Computed values

At the DFT (PBE) level, ZnSnGe2O4 (space group I4mm) (remark: doubtful: it includes the strain energy of another functional's geometry) shows an energy of formation of -1.2 eV per atom. At the DFT (r2SCAN) level, Hf3NbO8 (space group Amm2) shows an energy of formation of -3.5 eV per atom. According to rev-vdW-DF2, InB5N6 (space group Cm) has an energy of formation of -0.9 eV per atom. According to PBE+D3(BJ), NbPtS4 (space group P2/m) has an energy of formation of -0.6 eV per atom. At the DFT (r2SCAN) level, CdZnSSe (space group R3m) (remark: doubtful: it includes the strain energy of another functional's geometry) shows an energy of formation of -0.8 eV per atom. According to DFT (PBEsol), Fe4Ni (space group Fmmm) has an energy of formation of 0.0 eV per atom. At the DFT (r2SCAN) level, CsMgBi (space group P4/nmm) shows an energy of formation of -0.6 eV per atom. At the DFT (PBEsol) level, TaNbGe4 (space group F222) shows an energy of formation of -0.3 eV per atom. According to PW91, TiMoTe4 (space group P-6m2) (remark: doubtful: it includes the strain energy of another functional's geometry) has an energy of formation of -0.4 eV per atom. According to PET-OMat-S (machine-learned potential), Co3Pt2Mn2 (space group I4/mmm) has an energy of formation of -0.1 eV per atom. According to SevenNet-0 (machine-learned potential), orthorhombic lead zirconium oxide has an energy of formation of -2.5 eV per atom. Experimentally, Li2Ca (P63/mmc) has a formation enthalpy of -8.099 kJ/mol (solution calorimetry in liquid Al). At the DFT (PBEsol) level, Li2Ca (space group Fd-3m) shows an energy of formation of 0.0 eV per atom. At the DFT-LDA level, CoNi4Si10 (space group I4/mmm) (remark: doubtful: it includes the strain energy of another functional's geometry) shows an energy of formation of -0.4 eV per atom. According to PET-MAD-S 1.6 (machine-learned potential), Sn2GeSi5 (space group P3m1) has an energy of formation of 0.2 eV per atom. At the DFT-LDA level, Sn4Si3C (space group Pm) shows an energy of formation of 0.2 eV per atom. According to DFT (r2SCAN), TiTaGe4 (space group F222) has an energy of formation of -0.3 eV per atom.